Computed values

| Crystal | Symmetry | System | observed | Functional | V/N [Å³ per atom] |
|---|---|---|---|---|---|
| In3GaP3As | R3m | +1% biaxial strain in the (0001) plane | - | PBEsol | 25.1 |
| Al₂PSb | R3m | - | - | PET-MAD-S 1.6+D3(BJ) (machine-learned potential) | 24.4 |
| Sn₂CGe | P6̄m2 | - | - | LDA | 19.9 |
| WMoSi₄ | C2/m | +1% [100] uniaxial strain | - | PBEsol | 13.5 |
| ZrTiS₄ | Pmmn | - | - | MACE-MPA-0 (machine-learned potential) | 24.4 |
| GeSiO4 | P21/c | +2.25% uniaxial strain along [001] | - | PBEsol | 8.7 |
| ScBi2S4I | P4/mmm | - | - | PBEsol | 32.5 |
| BaPbFeBiO₆ | F4̄3m | - | - | PBEsol | 13.8 |
| ZrSiC2 | P63mc | - | - | WC | 13.1 |
| BaCaNb₂O₆ | Amm2 | - | - | PBEsol | 13.1 |
| Mo₂TiN₃ | P2/m | - | - | PBEsol | 9.8 |
| MgCd₂ZnTe₄ | Cm | - | - | PBE | 34.1 |
| rocksalt LiCl | Fm3̄m | - | volume = 17.00 Å³/atom (diffraction) | PBE | 17.2 |
| NaLaTi2O6 | Amm2 | +1.2% biaxial strain in the (010) plane | - | PBEsol | 11.7 |
| Ruddlesden–Popper Sr₃Ti₂O₇ | - | (001)-plane biaxial strain: -1% | unstrained Sr3Ti2O7 (I4/mmm): volume = 12.92 Å³/atom (diffraction) | PBE | 13.0 |
| GaAlP₂ | R3m | (0001)-plane biaxial strain: +1.5% | - | PBEsol | 20.7 |